First-principles data

Calculations on MgPd₆Zn₅ [Cmmm] with HSE06 yield a density of states within about 0.4 eV of the Fermi energy of 0.203 states/eV per atom.
With PBEsol, we obtain for a (010)-oriented surface of Cs₂AgNbS₄ [Fddd] (10.6 Å film) a surface formation energy of 0.2 J m-2.
Calculations on a neutral sulfur-on-selenium antisite defect (site 5 of 5) in CdZn₅SSe₅ [Cm] (36-atom cell, from the pure elements) with HSE06 yield an E_f of -0.1 eV.
With r2SCAN, we obtain for the (110) surface of NbVMo3 [Cmcm] (8.5 Å film) a density of states within about 0.2 eV of the Fermi energy of 0.730 states/eV per atom.
Calculations on a (100)-oriented surface of Hf₂Rh₂In [P4/mbm] (11.3 Å film) with PBEsol yield a surface formation energy of 1.9 J m-2.
With PBEsol, we obtain for Sr₂Ca₂Bi₂S [I4/mmm] an elastic tensor component C13 of 13.42 GPa, an elastic tensor component C33 of 85.49 GPa, an elastic tensor component C44 of 18.11 GPa, a VRH Poisson's ratio of 0.228, a polycrystalline longitudinal elastic wave velocity vl of 3.749 km/s and a transverse wave speed cT in a polycrystalline solid of 2.225 km/s.
Calculations on Zr2Pd2Cu2GaAl [P-4m2] with HSE06 yield a density of states within about 0.4 eV of the Fermi energy of 0.305 states/eV per atom, an arithmetic mean of the Voigt and Reuss shear moduli of 37.05 GPa, an E_VRH of 102.5 GPa, an elastic tensor component C11 of 209.4 GPa, an elastic tensor component C12 of 96.58 GPa and an elastic tensor component C13 of 132.3 GPa.
With HSE06, we obtain for Zn substituting for Sn in Fe3Sn [P63/mmc] (1 in 6) a density of states within about 0.4 eV of the Fermi energy of 0.308 states/eV per atom and a spin polarisation in the vicinity of the Fermi level of -25.41 %.
With r2SCAN, we obtain for a (100)-oriented surface of Ta₄N₅ [I4/m] (3.4 Å film) an avg. NN distance rNN of 1.999 Å, a film thickness (nucleus to nucleus) of 2.770 Å and a shortest nearest-neighbor distance of 1.887 Å.
Calculations on a neutral sulfur-on-selenium antisite defect (next to 3 Pb and 3 Sn) in Pb₃Sn₂S₃Se₂ [Cm] (30-atom cell) with WC (remark: doubtful: the cells may differ in a second way, such as a distortion that only some of them made, so their differences needn't come from the stated change) yield a calculated HOMO-LUMO energy gap ΔEHL of 0.124 eV.
With optPBE-vdW, we obtain for a (11-20)-oriented surface of B₄P₃As [P3m1] (4.8 Å film) an electron affinity χ of 5.6 eV.
With B3PW91, we obtain for K3AlO3 [C2/m] a calculated largest gap near EF of 5.005 eV and a calculated HOMO-LUMO energy gap ΔEHL of 5.005 eV.
Calculations on InCoTiS₃ [P2₁/m] with PBEsol yield a density of states within about 0.4 eV of the Fermi energy of 0.531 states/eV per atom, a spin polarisation in the vicinity of the Fermi level of -10.54 % and a largest on-site spin moment of 0.638 μB.
Calculations on a neutral vacant zinc site (site 2 of 3) in Mg₃Cd₂Zn₃O₈ [Cm] (32-atom cell) with HSE06 yield a calculated largest gap near EF of 1.563 eV, a calculated HOMO-LUMO energy gap ΔEHL of 0.328 eV, a total magnetization of the cell of 2 μB and a largest on-site spin moment of 0.468 μB.
With BEEF-vdW, we obtain for the (100) surface of CsCuF3 [I4/mcm] (12.9 Å film) (remark: doubtful: it includes the strain energy of another functional's geometry) a surface formation energy of 0.3 J m-2.
With HSE12s, we obtain for a slab cut parallel to the (11-20) plane of Zr₂WVC₄ (about 8 Å thick) a calculated band gap of 0.0 eV.
Calculations on a neutral Ca-on-La antisite in CaLaCo4 [F-43m] (24-atom cell, from the pure elements) with r2SCAN-L (remark: doubtful: it includes the strain energy of another functional's geometry) yield an E_f of 0.2 eV.
With PBEsol, we obtain for N substituting for C in SrHfB2C2 [P-3m1] (1 in 8) a substitution energy E_sub of 0.7 eV.
With HSE06, we obtain for a neutral manganese-on-phosphorus antisite defect in Ag₃MnP₂O₈ [P-1] (42-atom cell) a calculated largest gap near EF of 2.515 eV, a calculated HOMO-LUMO energy gap ΔEHL of 2.515 eV, a total magnetization of the cell of 14 μB and a largest on-site spin moment of 3.509 μB.
With HSE03, we obtain for a neutral aluminum-on-gallium antisite defect in a sheet of GaAlSe₃ (30-atom cell) a calculated largest gap near EF of 2.533 eV and a calculated HOMO-LUMO energy gap ΔEHL of 2.533 eV.
Calculations on a selenium atom occupying a bromine lattice site (3-fold site) in Ba₄SbBr₅ [C2/m] (1 in 15) with r2SCAN+D4 yield a total magnetization of the cell of 1 μB and a largest on-site spin moment of 0.282 μB.
Calculations on a (001)-oriented surface of BaSnF₆ [Fm-3m] (13.6 Å film) with LDA (remark: doubtful: it includes the strain energy of another functional's geometry) yield a surface formation energy of 0.3 J m-2.
With PBEsol, we obtain for Mg₂Pb₃S₃Se₂ [R-3m] a ΔEf of -0.8 eV atom⁻¹.
Calculations on gamma′-Co₄N with PBEsol yield a density of states within about 0.4 eV of the Fermi energy of 1.206 states/eV per atom, a spin polarisation in the vicinity of the Fermi level of -70.87 % and a largest on-site spin moment of 1.926 μB. In the lab, Co4N (Pm-3m) shows an ordered moment of 1.48 μB (film, for Co, 300 K, XMCD).